Compound; Symmetry; Method; Result; lab value
Cd5OS4; I-4m2; r2SCAN; "ρ_calc 5.07 g/cm^3; decomposition energy ΔEd (compound minus competing phases) 48 meV per atom; cohesive energy per atom 2.85 eV per atom"; -
Cu4BaAs2; R-3m; r2SCAN+rVV10; atomic volume 18 A^3/atom; volume 18.09 Å³/atom (diffraction)
BiMgNa; F-43m; HSE06; theoretical energy gap 0.6 eV; -
CeOsZn11; C2/m; PBE; atomic volume 16 A^3/atom; -
TiSr2GeN4; P4mm; HSE06; atomic volume 14 A^3/atom; -
Na3Lu2Nb3O12; Ia-3d; HSE06; "theoretical minimum direct band gap 6.09 eV; ρ_calc 5.00 g/cm^3; decomposition energy ΔEd (compound minus competing phases) 33 meV per atom"; -
ZnSiO6H6; P1; r2SCAN+rVV10; ΔEf -1.6 eV per atom; -
CsFeNbO4; I-4; PBE; "maximum atomic magnetic moment μ_max 3.11 μB; spontaneous magnetization 0.29 T; magnitude of the spin polarization at the Fermi level 100 %; energy by which FM order is favored over the best competing order 34 meV per magnetic atom"; -
orthorhombic perovskite NaSbO3; -; r2SCAN; incompressibility 150 GPa; -
Mn2VF6; P42/mnm; PBE; "ρ_calc 3.83 g/cm^3; decomposition energy ΔEd (compound minus competing phases) 73 meV per atom; cohesive energy per atom 4.61 eV per atom"; -
BaCu2P4; Fddd; r2SCAN+rVV10; theoretical energy gap 0.0 eV; -
AuLaOSe; Cmme; PBEsol, harmonic; "lowest Γ-point optical phonon frequency (PBEsol, negative if imaginary) 34 cm-1; highest Γ-point phonon frequency without LO-TO splitting (PBEsol) 420 cm-1; minimum phonon wavenumber over wave vectors that double the unit cell (DFT-PBEsol, negative when imaginary) 21 cm-1; most negative phonon frequency (PBEsol, 0 if no imaginary modes) 0 cm-1; ω_max (PBEsol phonons) 508 cm-1; centroid of the PBEsol phonon density of states 176 cm-1"; -